First-principles data

a β-tin(IV) nitride(0001) slab (thickness t = 3.5 Å) was studied in PBEsol+D3, where its E_vac − E_CBM equals 4.8 eV.
a tetragonal ScAlN₂(110) slab (P4/mmm) (thickness t = 10.7 Å) was studied in r²SCAN, where its E_vac − E_CBM equals 2.0 eV.
Within GGA-PBEsol, a cotunnite-type zirconium dioxide(001) slab (Pnma) (thickness t = 12.9 Å) is found to have an E_vac − E_CBM of 4.3 eV. In the lab, ZrO2 (phase not stated) shows an electron affinity of 2.5 eV.
Within GGA-PBEsol, a rhombohedral GaScN₂(112̄0) slab (R3m) (thickness t = 6.6 Å) is found to have an E_vac − E_CBM of 2.6 eV.
A sheet of InGaS2 (R3m) (1 layer) was studied in PBEsol+D3 (remark: doubtful), where its E_vac − E_CBM equals 4.7 eV.
a wurtzite magnesium telluride(101̄0) slab (P6₃mc) (thickness t = 7.9 Å) was studied in HSE06@PBE, where its E_vac − E_CBM equals 3.0 eV.
Within GGA-PBE, a trigonal In₃NPAs(112̄0) slab (P3m1) (thickness t = 4.0 Å) is found to have an E_vac − E_CBM of 3.9 eV.
The (112̄0) surface plane of rhombohedral KBiS₂ (potassium bismuth sulfide) (R3̄m) (thickness t = 6.2 Å) was studied in HSE06@PBE, where its E_vac − E_CBM equals 3.3 eV.
The (001) surface of MgTa2O6 (P42/mnm) (18.4 Å film) was studied in GGA-PBEsol, where its E_vac − E_CBM equals 4.8 eV.
The (100) surface of Ti2Ni2GeSi (Pmn21) (3.6 Å film) was studied in GGA-PBE, where its E_vac − E_CBM equals 4.1 eV.
a rutile stannic oxide(100) slab (thickness t = 7.2 Å) was studied in r²SCAN, where its E_vac − E_CBM equals 6.3 eV. In the lab, SnO2 (P42/mnm) shows an electron affinity of 4.5 eV.
Within GGA-PBEsol, a zinc-blende ZnS(110) slab (thickness t = 5.7 Å) is found to have an E_vac − E_CBM of 3.7 eV. In experiments on the (110) surface of ZnS (F-43m), the electron affinity is 3.8 eV ((110) face, photoemission ionisation energy minus band gap).
a rhombohedral Cd₄HgTe₅(112̄0) slab (R3m) (thickness t = 4.6 Å) was studied in PW91, where its E_vac − E_CBM equals 3.1 eV.
Within HSE06@PBE, a nanosheet of monoclinic Hf₂ZrS₆ (C2/m) (1-layer) is found to have an E_vac − E_CBM of 4.8 eV.
Within WC, the (100) surface plane of stishovite (silicon dioxide) (P4₂/mnm) (thickness t = 8.4 Å) is found to have an E_vac − E_CBM of 3.9 eV. Experimentally, SiO2 (amorphous) has an electron affinity of 0.9 eV (300 K, approximate).
a trigonal HgZnS₂(112̄0) slab (P3m1) (thickness t = 7.9 Å) was studied in HSE06@PBE, where its E_vac − E_CBM equals 4.1 eV.
A nanosheet of orthorhombic PbSn₂O₃ (Pmmn) (1-layer) was studied in HSE06@PBE, where its E_vac − E_CBM equals 2.0 eV.
The (11-20) surface of Al2PAs (P3m1) (5.9 Å film) was studied in HSE, where its E_vac − E_CBM equals 4.3 eV.
Within r²SCAN, the (010) surface of In2GaSb2As (Cm) (4.5 Å film) is found to have an E_vac − E_CBM of 3.7 eV.
Within GGA-PBEsol, a (001) slab of GeO₂ (germania) (thickness ~7 Å, Sn replacing the outermost Ge atoms) is found to have an E_vac − E_CBM of 5.5 eV.
Within r2SCAN+D4, a sheet of BiSb3Te6 (Pm) (1 layer) is found to have an E_vac − E_CBM of 4.1 eV.
a rhombohedral MgSnCS(112̄0) slab (R3m) (thickness t = 3.8 Å) was studied in PBE+D3, where its E_vac − E_CBM equals 4.3 eV.
Within GGA-PBE, a tetragonal GeSc₂Te₄(100) slab (I4̄m2) (thickness t = 8.9 Å) is found to have an E_vac − E_CBM of 4.2 eV.
Within GGA-PBE, the (110) surface of CsLiCrO4 (F-43m) (11.6 Å film) (remark: doubtful) is found to have an E_vac − E_CBM of 3.8 eV.